compound & space group & case & method & remark & result & experimental value \\
\hline
Ir$_2$NiO$_6$ & No. 136 & (101) surface plane, 8.0 Å thick film & optB88-vdW & - & calculated band gap 0.0 eV & - \\
Ba$_3$ScSn$_2$O$_9$ & No. 164 & - & DFT-PBEsol & - & electronic density of states near the Fermi level (within about 0.4 eV) 0.610 states/eV per atom & - \\
YbAl2Ge2 & P-3m1 & - & r2SCAN-L & - & electronic density of states near the Fermi level (within about 0.4 eV) 0.105 states/eV per atom & - \\
Cu3AsS4 & P-43m & Au substituting for As, 1 in 4 & WC & doubtful: it includes the strain energy of another functional's geometry & substitution energy E$_{sub}$ 0.7 eV & - \\
NbSeO$_5$ & No. 1 & tantalum substitutional on niobium (6-fold site), 1 in every 4 substituted & hybrid DFT (HSE06) & - & calculated largest spacing between adjacent energy levels near the Fermi level 4.605 eV; calculated ε(lowest unoccupied) − ε(highest occupied) 4.605 eV & - \\
La$_3$CoAl$_3$Si$_2$ & No. 189 & (10$\bar{1}$0) surface plane, 6.1 Å thick film & DFT-PBEsol & - & surface energy γ 1.2 J/m2 & - \\
Ag2ZnGeS4 & Pmn21 & (110) surface, 10.2 Å film & DFT (r2SCAN) & - & VBM depth below vacuum 5.8 eV & - \\
4H-SnS$_2$ & - & - & r2SCAN+rVV10 & - & calculated largest spacing between adjacent energy levels near the Fermi level 1.562 eV; calculated ε(lowest unoccupied) − ε(highest occupied) 1.562 eV & band gap 2.22 eV (4-layer polytype, optical absorption) \\
MgIn$_2$Po$_4$ & No. 121 & (101) surface plane, 11.4 Å thick film & HISS & - & VBM depth below vacuum 5.6 eV & - \\
Hg3Zn3S4Se2 & Pmm2 & Cu substituting for Zn (site 3 of 3), 1 in 6 & DFT (r2SCAN) & - & lattice parameter a 3.983 Å; b-axis lattice constant 4.015 Å; c 17.53 Å; average bond length at the dopant site (4 nearest neighbors) 2.306 Å; ΔV$_{atom}$/V$_{atom}$ -1.122 % & - \\
Hf$_2$Au$_8$Zn & No. 71 & (001) surface plane, 19.0 Å thick film & DFT-PBEsol & - & calculated band gap 0.0 eV & - \\
Pt$_4$Cu$_5$Ge & No. 2 & neutral vacant platinum site (next to 8 Cu, 1 Ge and 3 Pt), simulation box of 30 atoms & optB88-vdW & - & electronic density of states near the Fermi level (within about 0.4 eV) 0.348 states/eV per atom & - \\
Ta$_4$AlGe & No. 97 & (100) surface plane, 12.5 Å thick film & DFT-PBEsol & - & work function Φ 3.9 eV & - \\
Ag$_3$MnF$_7$ & No. 8 & (010) surface plane, 7.1 Å thick film & DFT-PBEsol & - & mean nearest-neighbour (NN) spacing 1.955 Å; geometric slab thickness excluding atomic radii 6.985 Å; shortest interatomic distance 1.793 Å & - \\
MoRuIrO$_6$ & No. 156 & (11$\bar{2}$0) surface plane, 6.9 Å thick film & DFT-PBEsol & doubtful & net magnetization 0.1 Bohr magnetons per atom & - \\
chalcopyrite ZnGeAs$_2$ & - & boron substitutional on germanium, 1 in every 8 substituted & DFT-PBEsol & - & calculated largest spacing between adjacent energy levels near the Fermi level 0.404 eV; calculated ε(lowest unoccupied) − ε(highest occupied) 0.000 eV & undoped ZnGeAs2 (I-42d): band gap 1.15 eV \\
InClBr$_2$ & No. 5 & freestanding sheet, 1 layer thick & DFT (r2SCAN) & - & electron affinity χ 4.0 eV & - \\
TiGeSe$_4$ & No. 88 & - & DFT (r2SCAN) & - & formation enthalpy -0.5 eV per atom & - \\
Ti4SiC2Sb & P-6m2 & (11-20) surface, 7.8 Å film & DFT (r2SCAN) & - & work function Φ 3.8 eV & - \\
Ba$_2$AuInO$_4$ & No. 123 & cadmium substitutional on indium, 1 in every 4 substituted & DFT (r2SCAN) & - & lattice parameter a 4.155 Å; c 8.611 Å; average bond length at the dopant site (6 nearest neighbors) 2.210 Å; ΔV$_{atom}$/V$_{atom}$ 0.713 % & - \\
BeCdHgS3 & P3m1 & neutral Hg vacancy, 24-atom cell, from the pure elements & DFT (r2SCAN) & doubtful & formation enthalpy 2.2 eV & - \\
delafossite CuGaO2 & R-3m & Ru substituting for Ga, 14.3% Ru & DFT (r2SCAN) & - & calculated largest spacing between adjacent energy levels near the Fermi level 0.728 eV; calculated ε(lowest unoccupied) − ε(highest occupied) 0.728 eV & undoped CuGaO2 (R-3m): band gap 2.55 eV (powder, optical absorption) \\
Sn2Te3 & C2/m & - & r2SCAN+rVV10 & - & electronic density of states near the Fermi level (within about 0.4 eV) 0.463 states/eV per atom & - \\
YSc4 & C2/m & neutral Y-on-Sc antisite, 30-atom cell, Y-rich & DFT (LDA) & doubtful: it includes the strain energy of another functional's geometry & formation enthalpy -0.1 eV & - \\
ordered Ga$_{0.8}$Al$_{0.2}$As & No. 82 & tin substitutional on aluminum, 1 in every 4 substituted & optB88-vdW & - & calculated largest spacing between adjacent energy levels near the Fermi level 0.376 eV; calculated ε(lowest unoccupied) − ε(highest occupied) 0.000 eV & Ga0.8Al0.2As (alloy, F-43m): band gap 1.76 eV (film, low temperature, -400 mV bias, photocurrent onset) \\
Li3LaAu4 & C2/m & - & DFT-PBEsol & - & lattice parameter a 7.750 Å; b-axis lattice constant 4.452 Å; c 8.895 Å; crystal density 10.72 g/cm^3; mean nearest-neighbour (NN) spacing 2.681 Å; mean Au–neighbor distance (10 nearest neighbors) 2.853 Å & - \\
In$_2$GaAl$_3$As$_6$ & No. 1 & thallium substitutional on gallium, 1 in every 4 substituted & DFT (r2SCAN) & - & lattice parameter a 4.124 Å; b-axis lattice constant 8.257 Å; c 9.228 Å; average bond length at the dopant site (4 nearest neighbors) 2.677 Å; ΔV$_{atom}$/V$_{atom}$ 1.159 % & - \\
Ca$_4$IrO$_6$ & No. 167 & germanium substitutional on oxygen, 1 in every 24 substituted & DFT (r2SCAN) & - & substitution energy E$_{sub}$ 5.6 eV & - \\
Hg$_3$SSe$_2$ & No. 9 & (010) surface plane, 6.4 Å thick film & DFT-PBEsol & - & surface energy γ 0.3 J/m2 & - \\
IrGe4 & P3121 & Ca substituting for Ir, 1 in 6 & optB88-vdW & doubtful: it includes the strain energy of another functional's geometry & substitution energy E$_{sub}$ 1.4 eV & - \\
Rb$_2$FeI$_4$ & No. 4 & neutral vacant iodine site (site 1 of 4), simulation box of 28 atoms & hybrid DFT (HSE06) & doubtful & calculated largest spacing between adjacent energy levels near the Fermi level 0.995 eV & - \\
AlN & Fm-3m & - & SevenNet-0 (machine-learned potential) & - & longitudinal acoustic velocity (polycrystalline average) 10.77 km s⁻¹; v$_t$ (polycrystal) 6.085 km s⁻¹; Debye characteristic temperature from elastic data 991.7 K & AlN (P63mc): longitudinal speed of sound 10.92 km/s (single crystal, average of measured single-crystal elastic constants); AlN (wurtzite, P63mc): transverse speed of sound 6333 m/s, Debye temperature 1150 K \\